First-principles data

1. wurtzite AlN (space group P63mc), +2% biaxial strain in the (0001) plane: WC calculated minimum direct energy gap 3.709 eV [experiment: unstrained AlN (hexagonal, P63mc): band gap = 5.9 eV (293 K)]
2. YPS4 (space group I-4), fixed InPS4 cell: r2SCAN calculated minimum direct energy gap 2.797 eV
3. zinc-blende BP (space group F-43m), uniaxial strain ε = -0.5% along [111]: HSE06 calculated minimum direct energy gap 4.311 eV [experiment: BP (F-43m): smallest direct gap = 4.25 eV (film, photo- and electroreflectance)]
4. CaCN2 (space group R-3m): HSE06@PBE calculated minimum direct energy gap 5.591 eV
5. ScAuO2 (space group P6_3/mmc): GW (G₀W₀@PBEsol) calculated minimum direct energy gap 2.869 eV
6. B1 CaS, under biaxial strain of -1.5% in the (001) plane: GW (G₀W₀@PBE) calculated minimum direct energy gap 4.853 eV [experiment: unstrained CaS (Fm-3m): smallest direct gap = 5.3 eV]
7. rock-salt RbI: GW (G₀W₀@LDA) calculated minimum direct energy gap 5.982 eV [experiment: band gap = 6.15 eV (NaCl structure)]
8. half-Heusler ScPdSb (space group F-43m): LDA (VWN) calculated minimum direct energy gap 1.181 eV